First-principles data

We ran vdW-DF-C09 on CO6Si2 in C2, monoclinic and found that its formation energy per atom is -2.2 eV atom⁻¹.
When O6SrTi3 in P4/mmm, tetragonal is calculated with r2SCAN+rVV10, the formation energy per atom is -3.1 eV atom⁻¹.
When C4GeSi5 in Cm, monoclinic is calculated with PBE+D3 (remark: doubtful: it includes the strain energy of another functional's geometry), the formation energy per atom is 0.0 eV atom⁻¹.
We ran DFT (PBE) on As5Ga7Sb2 in R3m, rhombohedral and found that its formation energy per atom is -0.3 eV atom⁻¹.
We ran PET-OMat-S (machine-learned potential) on Heusler MnNi2Sn and found that its formation energy per atom is -0.2 eV atom⁻¹. In the lab, MnNi2Sn (Fm-3m) shows a formation enthalpy of -118.8 kJ/mol (298 K, direct reaction calorimetry).
When Mn3NV in Pm-3m, cubic is calculated with DFT (PBE), the formation energy per atom is -0.3 eV atom⁻¹.
We ran MACE-MPA-0 (machine-learned potential) on GeHfCSn in P3m1 (remark: doubtful: it includes the strain energy of another functional's geometry) and found that its formation energy per atom is 0.3 eV atom⁻¹.
When NiAsP3 in P-1 is calculated with DFT (PBE), the formation energy per atom is -0.2 eV atom⁻¹.
When zirconium orthosilicate in F-43m, cubic is calculated with DFT (PBEsol) (remark: doubtful: it includes the strain energy of another functional's geometry), the formation energy per atom is -3.0 eV atom⁻¹. Experimentally, ZrSiO4 (phase not stated) has a formation enthalpy of -2033.4 kJ/mol (298 K).
When WHfO4 in Cmmm is calculated with DFT-LDA (remark: doubtful: it includes the strain energy of another functional's geometry), the formation energy per atom is -2.9 eV atom⁻¹.
We ran DFT-LDA on ScNbP2Cl2 in Pm (remark: doubtful: it includes the strain energy of another functional's geometry) and found that its formation energy per atom is -1.2 eV atom⁻¹.
We ran PET-MAD-S 1.6 (machine-learned potential) on ScInN2 in R-3m and found that its formation energy per atom is -1.1 eV atom⁻¹.
We ran DFT (PBEsol) on AlAs3GaIn in Cm, monoclinic and found that its formation energy per atom is -0.3 eV atom⁻¹.
We ran vdW-DF on In2IrLi in Fm-3m, cubic and found that its formation energy per atom is -0.2 eV atom⁻¹.
We ran DFT (PBEsol) on Mg2O6TiZr in P4/mmm, tetragonal and found that its formation energy per atom is -2.6 eV atom⁻¹.
We ran DFT (PBE) on O8TiZr3 in Pmmm, orthorhombic (remark: doubtful: it includes the strain energy of another functional's geometry) and found that its formation energy per atom is -3.2 eV atom⁻¹.
We ran DFT (PBEsol) on PtS2Se2Ti in P2/m, monoclinic (remark: doubtful: it includes the strain energy of another functional's geometry) and found that its formation energy per atom is -0.7 eV atom⁻¹.
We ran SevenNet-0 (machine-learned potential) on Mg2O7Sb2 in C2/m, monoclinic and found that its formation energy per atom is -1.9 eV atom⁻¹.
We ran DFT (PBEsol) on O6Si2Zr in C222, orthorhombic and found that its formation energy per atom is -3.0 eV atom⁻¹.
When AlGaIn2Sb4 in R3m, rhombohedral is calculated with WC (remark: doubtful: it includes the strain energy of another functional's geometry), the formation energy per atom is -0.1 eV atom⁻¹.
We ran rev-vdW-DF2 on Bi2GeSb2Te7 in P-3m1, trigonal and found that its formation energy per atom is -0.2 eV atom⁻¹.
When Si3VY in P63/mmc, hexagonal is calculated with DFT (PBE), the formation energy per atom is -0.5 eV atom⁻¹.
When C5HfTa2W2 in Imm2, orthorhombic is calculated with TPSS (remark: doubtful: it includes the strain energy of another functional's geometry), the formation energy per atom is -0.4 eV atom⁻¹.
When ThRu2Ga2 in I4/mmm is calculated with DFT (PBEsol), the formation energy per atom is -0.5 eV atom⁻¹.